Computed values

Cu₄SrAs₂ [R-3m], silicon atom occupying an arsenic lattice site, 25% Si-doped
functional: r2SCAN+D3(BJ)
electronic density of states near the Fermi level (within about 0.4 eV): 0.241 states/eV per atom

Ga₂ZnS₂Se₂ [Cmm2]
functional: PBEsol
calculated max. energy gap near EF: 1.470 eV
calculated energy gap between occupied and unoccupied states: 1.470 eV

Cu₃PAs [Pmm2]
functional: PBE
V/N: 17 Å³/atom

rock-salt BaO [Fm-3m]
functional: MACE-MPA-0 (machine-learned potential)
V/N: 22 Å³/atom

ZrTaS2Se2 [Pm], sheet, 1 layer
functional: rev-vdW-DF2
remark: doubtful
electronic density of states near the Fermi level (within about 0.2 eV): 0.407 states/eV per atom

Pd₂CaP₂ [I4/mmm], neutral vacancy on the calcium sublattice, 25-atom simulation cell
functional: r2SCAN
electronic density of states near the Fermi level (within about 0.4 eV): 0.409 states/eV per atom

InBi (indium bismuthide) [F-43m], (110) facet, 9.5 Å thin film
functional: PBEsol
average nearest-neighbor distance: 2.899 Å
film thickness measured between the outermost atomic centers: 7.814 Å
shortest interatomic distance: 2.892 Å

TiZrN₂ (11-20) surface [P-6m2], 7.6 Å thin film
functional: PBEsol
average nearest-neighbor distance: 2.067 Å
film thickness measured between the outermost atomic centers: 6.195 Å
shortest interatomic distance: 1.965 Å

TiCo6Ge6 [P6/mmm]
functional: PET-OMat-S (machine-learned potential)
E_form: -0.3 eV per atom

Sr2CaHg3 [P-3m1]
functional: PBE
remark: doubtful: it includes the strain energy of another functional's geometry
mixing enthalpy with respect to Pm-3m SrHg and Pm-3m CaHg: 11.05 meV per atom

ZrSnTe4 [P3m1], neutral Te vacancy (site 1 of 4), 24-atom cell, from the pure elements
functional: SevenNet-0 (machine-learned potential)
remark: doubtful: it includes the strain energy of another functional's geometry
energy of formation: 2.1 eV

CrVP₂Se₈ [C2]
functional: r2SCAN+rVV10
average interlayer spacing: 6.436 Å

NaSbO₂ (sodium antimonite) [C2/c], (001) facet, 10.9 Å thin film
functional: HSE06@PBE
calculated electronic band gap: 2.7 eV

Al₃Ag [Cmmm], neutral silver antisite on the aluminum site (next to 4 Ag and 8 Al), Ag-rich limit, 32-atom supercell
functional: SCAN
remark: doubtful: it includes the strain energy of another functional's geometry
energy of formation: -0.2 eV

2H-zinc selenide (10-10) surface, 14.0 Å thin film
functional: LDA
remark: doubtful: it includes the strain energy of another functional's geometry
surface energy σ: 0.5 J m-2
measured: ZnSe (F-43m): surface energy 0.6 J/m² ((110) face, fracture energy, fracture experiments)

Al [Fm-3m], (111) surface, 6.9 Å film
functional: r2SCAN
average nearest-neighbor distance: 2.810 Å
film thickness measured between the outermost atomic centers: 4.576 Å
shortest interatomic distance: 2.810 Å

ZnCa₂N₂ [I4/mmm]
functional: optB88-vdW
calculated electronic band gap: 0.7 eV
measured: band gap 1.6 eV (crystalline ZnCa2N2, powder)

AlGa₂PAs₂ (010) surface [Imm2], 6.0 Å thin film
functional: HSE06@PBE
IP: 5.8 eV

normal spinel magnesium indium sulfide
functional: PBE
remark: doubtful: it includes the strain energy of another functional's geometry
E_form: -0.8 eV per atom

FeB-type hafnium monosilicide [Pnma]
functional: r2SCAN
electronic density of states near the Fermi level (within about 0.2 eV): 0.209 states/eV per atom

PtNi3Al4 [P4/mmm]
functional: PBEsol
E_form: -0.7 eV per atom

VRuO₄ (100) surface [Cmmm], 6.5 Å thin film
functional: SevenNet-l3i5 (machine-learned potential)
surface energy σ: 0.9 J m-2

Zn₅S₃Se₂ [Cm], neutral selenium antisite on the sulfur site (site 2 of 3), 30-atom simulation cell
functional: HSE06@PBE
calculated max. energy gap near EF: 2.624 eV
calculated energy gap between occupied and unoccupied states: 2.624 eV

ScGaAlN3 [P3m1], (11-20) surface, 9.7 Å film
functional: PBE
electron affinity: 2.6 eV